Calculated properties

Ru3Ni2Al5 (#10), (001)-plane biaxial strain: +0.75% by DFT (r2SCAN) => density of states N(E) averaged over approximately E_F ± 0.2 eV 0.220 states/eV per atom, total energy per atom referenced to zero strain 1.542 meV/atom, mean in-plane normal stress in the tension-positive convention 2.766 GPa
CoNi3Cu3 (#107) by MACE-MPA-0 (machine-learned potential) => wavenumber of the lowest-lying optical phonon at the Brillouin zone centre (negative if imaginary) 82.02 cm⁻¹
BaAl2SnO6 (#148), at the lattice parameters of BaAl2PbO6 by hybrid DFT (HSE06) => electron effective mass m* 0.43 mₑ
TaRuAgO6 (P312) by MACE-MPA-0 (machine-learned potential) => elastic modulus C44 9.57 GPa, ν_H 0.354, polycrystalline longitudinal sound velocity 3.749 km s⁻¹, isotropic aggregate V_S 1.782 km s⁻¹, elastic-constant Debye temperature T_D 254.1 K
gallium tantalate (#65) by PET-OMat-S (machine-learned potential) => modulus of rigidity (Hill average) 96.69 GPa, Hill-averaged Young's modulus 245.9 GPa, ν_H 0.272, polycrystalline longitudinal sound velocity 6.334 km s⁻¹, isotropic aggregate V_S 3.546 km s⁻¹, elastic-constant Debye temperature T_D 523.3 K
SrNi2O6 (#162), at the lattice parameters of SrPt2O6 by rSCAN => net magnetization 0.22 μB/atom
CuCd2GaS4 (Pmn21) by DFT (LDA) => hole effective mass (harmonic mean over directions) 0.418 mₑ
ordered NiGe0.5Si0.5 (#129), (001)-plane biaxial strain: +1.5% by PET-OMat-S (machine-learned potential) => total energy per atom referenced to zero strain 3.885 meV/atom, mean in-plane normal stress in the tension-positive convention 3.287 GPa
FePd2Al3 (P4/mmm) by DFT (r2SCAN) => wavenumber of the lowest-lying optical phonon at the Brillouin zone centre (negative if imaginary) 92.34 cm⁻¹
C8H8OS2 (#2) by r2SCAN+D3(BJ) => calculated bandgap energy 2.16 eV
Ba2TiTaO6 (Fm-3m), at 4.5 GPa by DFT (PBEsol) => density of states N(E) averaged over approximately E_F ± 0.2 eV 0.199 states/eV per atom
SrCaSn4O10 (P1) by DFT (r2SCAN) (remark: doubtful) => hole effective mass (harmonic mean over directions) 2.382 mₑ
KScSiSe2S2 (P21) by DFT (r2SCAN) => average volume per atom 25.0 Å³ per atom
MoMn2Al5 (I4/mmm), -1.5% uniaxial strain along [100] by DFT (r2SCAN) => average volume per atom 14.1 Å³ per atom
Ag2P2Se7 (C2/m) by DFT (r2SCAN) => average volume per atom 26.5 Å³ per atom
RaAs2O6 (#162), uniaxial strain ∥ [1-100]: +1.6% by DFT (r2SCAN) => electron effective mass m* 0.41 mₑ
PbBeSTe (#119) by hybrid DFT (HSE06) => calculated minimum vertical band gap 1.424 eV, hole effective mass (harmonic mean over directions) 0.427 mₑ
RhNiCu3Al5 (#99), (100)-plane biaxial strain: +2% by DFT (r2SCAN) => average volume per atom 12.9 Å³ per atom
Ag2Sb2MnSe6 (#15) by hybrid DFT (HSE06) => density of states N(E) averaged over approximately E_F ± 0.4 eV 0.331 states/eV per atom, spin polarization around the Fermi energy 31.51 %, largest local magnetic moment (spin contribution) 4.354 μ_B
Hf2TiSiC4 (#156), P3m1-ordered, unlike-pair fraction 30% by DFT (PBEsol) => E_f -0.15 eV atom⁻¹
ordered W0.5Mo0.5Se0.25Te1.75 (#156), uniaxial strain ∥ [1-100]: +2% by r2SCAN+rVV10 => electron effective mass m* 0.71 mₑ
barium monogermanide (#2) by DFT (r2SCAN) => elastic-constant Debye temperature T_D 159.4 K
LaSc3As4Te4 (#6) by DFT (r2SCAN) => calculated minimum vertical band gap 0.219 eV
Pt2NiSn (#123) by optB86b-vdW => E_f -0.38 eV atom⁻¹
Ba2CN2Cl2 (C2/m) by DFT (r2SCAN) (remark: doubtful) => hole effective mass (harmonic mean over directions) 5.896 mₑ
L12 Ni3Sn (#221), uniaxial strain ∥ [001]: -1.2% by DFT (PBEsol) => average volume per atom 12.4 Å³ per atom [experimental value: unstrained Ni3Sn (Pm-3m): volume = 13.03 Å³/atom (diffraction)]
Ti2TaV3C4 (P-3m1), at 4 GPa by HISS (remark: doubtful: the cell isn't fully relaxed) => calculated bandgap energy 0.00 eV
Sc3Pd2Al4 (#174) by rMS-RPBEl => E_f -0.78 eV atom⁻¹
Sr3GeS (Pm-3m) by MACE-MPA-0 (machine-learned potential) => average volume per atom 35.7 Å³ per atom
Nb2VS2Se4 (#156) by PBEsol+DMFT => largest local d moment surviving at long times in the paramagnet 0.621 μ_B, max. instantaneous d moment 1.867 μ_B, quasiparticle mass enhancement 1.339
ordered CdS0.75Te0.125Se0.125 (#6), at the lattice parameters of Hg8S6TeSe by DFT (r2SCAN) => mean NN distance 2.593 Å, avg. NN distance at the Cd site (4 neighbors) 2.623 Å
ordered Al0.875Ga0.125P0.25As0.75 (#25) by hybrid DFT (HSE06) => calculated bandgap energy 1.96 eV